First-principles data

Formula, Symmetry, Case, Method, Remark, Result, observed
SrScSb, I4/mmm, "Ti substituting for Sc, 1 in 10", r2SCAN, -, density of states within about 0.4 eV of the Fermi level 0.657 states/eV per atom; spin polarisation near the Fermi level 30.17 %; net spin moment of the cell 9.477 μB, -
(110)-oriented RuCuZn2 surface, Fm-3m, 6.2-Å-thick slab, r2SCAN, -, work function 4.83 eV, -
(110)-oriented InSn2Sb surface, I-42d, 7.0-Å-thick slab, r2SCAN, -, density of states within about 0.2 eV of the Fermi level 0.222 states/eV per atom, -
Ga4P3Sb, Cm, "(010) surface, 5.9 Å film", AM05, -, calculated band gap 0.31 eV, -
(100)-oriented CsRb2MgBr5 surface, Immm, 5.2-Å-thick slab, HSE06, -, electron affinity 1.40 eV, -
Cr4AuGeC2, P-6m2, "Mo_Cr (site 2 of 2), substitution level 1/16", PBEsol, -, substitution energy 0.11 eV, -
HgSb2, I41/amd, "(110) surface, 4.1 Å film", LDA, -, electron affinity 3.84 eV, -
Sc8C2O, C2/m, -, HSEsol, -, calculated band gap 0.00 eV, -
TiTa2W2Mo4, C2/m, -, PET-MAD-S 1.6 (machine-learned potential), -, volume 16.3 Å³/atom, -
Ni2Zn3Ge, Fd-3m, "Fe substituting for Ni, 1 in 8", HSE06, doubtful, net spin moment of the cell 2.683 μB, -
antimony telluroiodide, C2/m, "neutral Sb_I, 36-atom simulation cell", B3LYP, -, calculated widest gap near the Fermi level 1.322 eV; calculated gap between filled and empty levels 1.322 eV, "undoped SbTeI (phase not stated): optical gap 1.25 eV (along c, E parallel to c)"
VAgAl2, P4/mmm, -, r2SCAN, -, lattice constant a 2.753 Å; lattice constant c 7.989 Å; density 5.835 g/cm³; mean distance to the nearest neighbour 2.714 Å; shortest distance between two atoms 2.702 Å, -
(110)-oriented Ta3Mn surface, P4/mmm, 4.4-Å-thick slab, MACE-MPA-0 (machine-learned potential), -, surface energy 2.40 J/m2, -
(110)-oriented Mo4Cr5 surface, I4/mmm, 18.9-Å-thick slab, SevenNet-0 (machine-learned potential), -, surface energy 2.66 J/m2, -
(101)-oriented W3B2 surface, P4/mbm, 9.7-Å-thick slab, HSE06, -, calculated band gap 0.00 eV, -
Ni5AlSe2, -, atomically thin sheet, PBEsol, -, work function 4.76 eV, -
(001)-oriented Ag2GeS3 surface, P21/c, 11.7-Å-thick slab, PBEsol, -, calculated smallest direct gap 1.638 eV, "bulk Ag2GeS3 (Cmc21): smallest direct gap 2.13 eV (powder, UV-vis diffuse reflectance)"
La6YS8, I4/mmm, "neutral Y_i, 30-atom cell, μi = μi(pure element)", AM05, doubtful: it includes the strain energy of another functional's geometry, formation energy -1.45 eV, -
Co3Ni5, Pmm2, -, LDA, -, density of states within about 0.4 eV of the Fermi level 1.289 states/eV per atom; spin polarisation near the Fermi level -62.10 %; largest spin moment on one atom 1.643 μB, -
(10-10)-oriented Fe6Co5Ni surface, P-3m1, 10.3-Å-thick slab, SOGGA, -, calculated band gap 0.00 eV, -
CrRh2Ni5, Pbam, "neutral v_Ni (site 1 of 3), 32-atom simulation cell", r2SCAN, -, mean outward shift of the defect site's first shell of neighbours -0.026 Å; largest shift of a host atom 0.107 Å, -
Ba2ZnPAs, P21/m, -, PBEsol, -, density 4.889 g/cm³; mean distance to the nearest neighbour 2.634 Å; lattice constant a 7.554 Å; lattice constant b 4.352 Å; lattice constant c 9.596 Å; β of the conventional cell 106.2 °, -
TiVO4, Pca21, "Cr_V, dopant: Cr, 12.5%", HISS, "doubtful: the cells may differ in a second way, such as a distortion that only some of them made, so their differences needn't come from the stated change", calculated widest gap near the Fermi level 3.449 eV; calculated gap between filled and empty levels 3.449 eV, -
Rb2Pt3S4, Fmmm, "O_S, substitution level 1/16", PBEsol, -, substitution energy 0.22 eV, -